Crystal	Case	expt.	Method	Computed minimum direct energy gap [eV]
α-cristobalite SiO₂	(0 0 1) surface plane, t_film = 6.9 Å	bulk SiO2 (P42/mnm): optical gap = 8.75 eV (single crystal, 290 K, optical absorption threshold)	HSEsol	5.449